DFT results

Crystal	Space group	Theory	RPA equilibrium volume [Å³ per atom]	experiment
rock-salt BaTe	Fm-3m	the RPA on the volume (on PBEsol's orbitals)	42.94	volume 42.62 Å³/atom (diffraction)
disodium peroxide	#189	the RPA on the volume (on PBEsol's orbitals)	12.35	volume 12.48 Å³/atom (diffraction)
Rb$_2$AgNbS$_4$	#70	the RPA on the volume (on PBEsol's orbitals)	28.98	volume 29.60 Å³/atom (diffraction)
RaSrAt$_4$	#11	the RPA on the volume (on PBEsol's orbitals)	49.37	-
Na$_2$SnTeO$_6$	#163	the RPA on the volume (on PBEsol's orbitals)	13.27	Na2SnTeO6 (P21/c): volume 11.35 Å³/atom (diffraction)
RbGaSnTe$_4$	#23	the RPA on the volume (on PBEsol's orbitals)	38.37	-
KBe$_4$SbO$_7$	#216	the RPA on the volume (on PBEsol's orbitals)	8.95	-
sodium nitrite	#44	the RPA on the volume (on PBEsol's orbitals)	13.07	volume 13.00 Å³/atom (30 K, diffraction)
NaCuV$_2$O$_6$	#148	the RPA on the volume (on PBEsol's orbitals)	10.57	-
LiZnGaSe3	Cm	the RPA on the volume (on PBEsol's orbitals)	22.80	-
sodium chromate(VI)	#63	the RPA on the volume (on PBEsol's orbitals)	13.84	volume 13.84 Å³/atom (diffraction)
sulvanite copper niobium sulfide	#215	the RPA on the volume (on PBEsol's orbitals)	20.64	volume 20.80 Å³/atom (294 K, diffraction)
MgSO$_3$·5H$_2$O	#1	the RPA on the volume (on PBEsol's orbitals)	8.53	-
CsTlSn$_2$Te$_6$	#1	the RPA on the volume (on PBEsol's orbitals)	42.59	-
Fr$_2$PdBr$_4$	#139	the RPA on the volume (on PBEsol's orbitals)	43.11	-
Mg$_4$CdZnN$_4$	#123	the RPA on the volume (on PBEsol's orbitals)	16.80	-